- SiO2 (space group I-42d): r²SCAN mean atomic volume 14.9 Å³ per atom [measured: SiO2 (P3221): volume 12.55 Å³/atom (diffraction)]
- Fr3CsPt2H4 (space group Amm2), +3% biaxial strain in the (100) plane, other dimensions held: r²SCAN (remark: without LO-TO splitting) ω_max(Γ) 1954 cm^-1
- Cs₂BeO₂ (space group #139): r²SCAN (remark: without LO-TO splitting) ω_max(Γ) 1451 cm^-1
- Sr2AuO2I (space group R-3m): r²SCAN formation enthalpy -2.13 eV/atom
- SrCoSi (space group #129): r²SCAN+rVV10 near-Fermi-level density of states (DOS, window half-width ≈ 0.2 eV) 0.501 states/eV per atom
- Hf₅Ni₃ (space group #123): r²SCAN near-Fermi-level density of states (DOS, window half-width ≈ 0.2 eV) 0.791 states/eV per atom, G_VRH 49.36 GPa, VRH Young's modulus 132.8 GPa, stiffness matrix element C11 236.8 GPa, stiffness matrix element C12 93.00 GPa, stiffness matrix element C13 109.5 GPa
- SC16 gallium arsenide, +2% strain applied along the [001] axis: Tersoff (force field) (remark: without LO-TO splitting) ω_max(Γ) 387 cm^-1 [measured: unstrained GaAs (F-43m): highest zone-centre phonon 269 cm⁻¹ (far-infrared ellipsometry)]
- Mg4HgZnTe6 (space group P3m1): SevenNet-l3i5 (machine-learned potential) bulk modulus 33 GPa